First-principles data

formula  space group  case  functional  remark  result  experimental value
hexagonal niobium(IV) sulfide (NbS₂)  P6₃/mmc  isolated sheet, 2 ML  LDA  -  density of states within about 0.2 eV of the Fermi level 0.828 states/eV per atom  -
orthorhombic Fe₂NiPt  Pmmm  (110) surface, 6.4 Å thick layer  PBEsol  -  surface energy 2.22 J/m²  -
tetragonal bismuth oxyselenide (Bi₂O₂Se)  I4/mmm  (101) surface, 11.1 Å thick layer  PET-OMAD-S (machine-learned potential)  -  surface energy 0.51 J/m²  -
orthorhombic GePt₂Si  Pmn2₁  -  PBEsol  -  energy of formation -0.62 eV per atom  -
γ-gallium monoselenide  R3m  -  PBE0@PBE  -  calculated smallest direct gap 1.899 eV  band gap 2.0 eV
cubic Sn₃Y  Pm3̄m  (111) surface, 8.0 Å thick layer  PBE  doubtful: it includes the strain energy of another functional's geometry  surface energy 0.31 J/m²  -
YSc2N3  Cmcm  (001) surface, 4.7 Å film  B3LYP  -  ionization potential 3.73 eV  -
monoclinic Hf₂S₃Se  Cm  -  rVV10  doubtful  mean electron mass 0.57 electron masses  -
tetragonal BaCdO₄Pb  I4mm  -  PBEsol  doubtful: it includes the strain energy of another functional's geometry  energy of formation -1.32 eV per atom  -
orthorhombic Ba₂ScSe₅Y  Cmc2₁  -  PET-MAD-S 1.6 (machine-learned potential)  -  shear modulus (Hill average) 23.08 GPa; Young's modulus (Hill average) 58.38 GPa; highest zone-centre vibration of the computed cell 322.8 cm⁻¹; Poisson's ratio (Hill average) 0.265; longitudinal speed of sound in a polycrystal 3.812 km/s; transverse speed of sound in a polycrystal 2.156 km/s  -
orthorhombic AlGaInP₃  Imm2  (010) surface, 5.9 Å thick layer  PBEsol  -  surface energy 0.90 J/m²  -
tetragonal tungsten(VI) sulfide (WS₃)  P4/ncc  isolated sheet, 3 ML  rev-vdW-DF2  -  cleavage energy 0.32 J/m²  -